PET-MAD-S 1.6 (machine-learned potential) run on trigonal As1 In3 N1 P1 (space group P3m1) (remark: without LO-TO splitting) finished: highest Γ-point phonon frequency = 508 cm-1
PBEsol+D3 run on monoclinic As2 Se3 (space group C2/m), 2D form, layer number N = 1 finished: E_vac − E_CBM = 4.30 eV
HSE06 hybrid DFT run on rhombohedral Bi1 Na1 S2 (space group R-3m), (11-20) facet, d_slab = 16.1 Å finished: E_vac − E_CBM = 3.05 eV
DFT (PBEsol) run on tetragonal Lu1 Os2 Si2 (space group I4/mmm) finished: lattice parameter a = 4.110 Å, cell length c = 9.536 Å, density = 12.61 g/cm³, mean nearest-neighbour distance = 2.528 Å, shortest interatomic distance d_min = 2.375 Å; vs experiment: a = 4.12, c = 9.573 Å
DFT (PBE) run on FeCoPt2 (space group Pmmm), (110) surface, 4.4 Å film (remark: doubtful) finished: magnetic moment per atom = 1.52 μB/atom
DFT (PBEsol) run on hexagonal C2 Si1 Ta1 (space group P6_3mc), (10-10) facet, d_slab = 5.6 Å (remark: doubtful: it includes the strain energy of another functional's geometry) finished: surface energy γ = 2.01 J/m2
WC run on monoclinic ordered Ge1.5Si1.5N4 (space group C2), Ga_Ge defect (site 1 of 2), sublattice concentration 1/6 finished: calculated maximum gap around the Fermi energy = 2.740 eV, calculated energy gap between occupied and unoccupied states = 0.000 eV
DFT-LDA run on cubic Co3 Ru1 Si8 (space group Pm-3m) finished: E_f = -0.53 eV/atom
r²SCAN+D3(BJ) run on SnSSe (space group P63mc), sheet, 3 layers (remark: doubtful) finished: E_vac − E_CBM = 5.96 eV
DFT (PBE) run on orthorhombic Al3 As1 P2 (space group Cmc2_1) (remark: doubtful) finished: electron band mass = 0.32 m0
PW91 run on tetragonal SnP, (100) facet, d_slab = 7.7 Å (remark: doubtful) finished: density of states within about 0.2 eV of the Fermi energy = 0.388 states/eV per atom
DFT (PBE) run on ZnHgSTe (space group R3m), (11-20) surface, 6.5 Å film finished: mean nearest-neighbour distance = 2.441 Å, height difference between the highest and lowest nuclei in the film = 4.739 Å, shortest interatomic distance d_min = 2.268 Å
PBE0@PBE run on tetragonal ZnF2, (110) facet, d_slab = 13.6 Å finished: calculated minimum direct energy gap = 6.458 eV; vs experiment: bulk ZnF2 (P42/mnm): band gap = 7.0 eV
HSE06@PBE run on low quartz (SiO2), (0001) facet, d_slab = 5.5 Å finished: E_vac − E_CBM = 4.12 eV; vs experiment: SiO2 (phase not stated): electron affinity = 0.9 eV
PBE+D3(BJ) run on trigonal ordered In0.5Ga0.5Se (space group P-3m1) finished: volume per atom = 26.9 Å3/atom
r2SCAN meta-GGA run on hcp Pd, (10-10) facet, d_slab = 11.8 Å (remark: doubtful) finished: density of states within about 0.4 eV of the Fermi energy = 1.439 states/eV per atom
PW91 run on cubic Ag1 Ba2 Sb1 (space group Fm-3m), (110) facet, d_slab = 8.7 Å finished: E_vac − E_CBM = 2.78 eV
DFT (PBE) run on tetragonal C1 Hf1 N1 Ti1 (space group P4/mmm) finished: density of states within about 0.4 eV of the Fermi energy = 0.284 states/eV per atom
PW91 run on monoclinic Ga2 In3 Se2 Te3 (space group C2/m) (remark: doubtful: it includes the strain energy of another functional's geometry) finished: E_f = -0.36 eV/atom
DFT (PBE) run on Bi4P4Te3S3 (space group P2/m) finished: calculated energy gap = 0.00 eV
DFT (PBE) run on rutile MoO2 finished: density of states within about 0.2 eV of the Fermi energy = 0.307 states/eV per atom, spin polarization P close to the Fermi level = 69.40 %, highest spin moment of any atom = 1.757 Bohr magnetons
PBE0@PBE run on tetragonal Al1 La1 O3 (space group I4/mcm), neutral Al_La defect, supercell size: 40 atoms finished: calculated maximum gap around the Fermi energy = 6.438 eV, calculated energy gap between occupied and unoccupied states = 6.438 eV; vs experiment: undoped Al1 La1 O3 (perovskite, R-3c): band gap = 5.6 eV
rev-vdW-DF2 run on rhombohedral Bi2 Mn1 S4 (space group R-3m) finished: highest spin moment of any atom = 4.267 Bohr magnetons
r2SCAN meta-GGA run on WC-type MoC, (11-20) facet, d_slab = 4.3 Å finished: density of states within about 0.2 eV of the Fermi energy = 0.578 states/eV per atom
PBE+D3(BJ) run on orthorhombic O1 Sn1 (space group Pmn2_1), 2D form, number of layers: 2 finished: calculated energy gap = 1.99 eV; vs experiment: O1 Sn1 (P4/nmm): optical gap = 4.2 eV (nanostructure, 1 layer, electron energy-loss onset)
DFT (PBE) run on rock-salt InP (space group Fm-3m), (110) surface, 7.8 Å film finished: density of states within about 0.2 eV of the Fermi energy = 0.352 states/eV per atom
DFT (PBE) run on hexagonal Br1 Cl2 Na3 (space group P-6m2), (11-20) facet, d_slab = 4.0 Å finished: surface energy γ = 0.15 J/m2
DFT (PBEsol) run on orthorhombic Cd2SnO4, (010) facet, d_slab = 14.9 Å finished: mean nearest-neighbour distance = 2.112 Å, height difference between the highest and lowest nuclei in the film = 13.63 Å, shortest interatomic distance d_min = 2.049 Å
DFT (PBEsol) run on monoclinic Fe1 Mo1 Si2 (space group P2_1), (001) facet, d_slab = 14.0 Å finished: mean nearest-neighbour distance = 2.346 Å, height difference between the highest and lowest nuclei in the film = 12.67 Å, shortest interatomic distance d_min = 2.259 Å
r2SCAN meta-GGA run on gamma-CuI (space group F-43m), neutral V_I defect, supercell size: 32 atoms finished: mean radial shift ⟨Δr⟩ of the defect's first neighbours (negative if inward) = 2.381 Å, maximum host-atom displacement = 2.381 Å
DFT (PBEsol) run on cubic Al4 Rh1 Ru3 (space group Im-3m), neutral V_Ru defect, 32-atom cell, chemical potentials of the pure elements finished: formation energy = 1.66 eV
DFT (PBE) run on Al3NAs2 (space group I-4m2) finished: lattice parameter a = 3.764 Å, cell length c = 15.39 Å, density = 3.728 g/cm³, mean nearest-neighbour distance = 2.232 Å, shortest interatomic distance d_min = 2.054 Å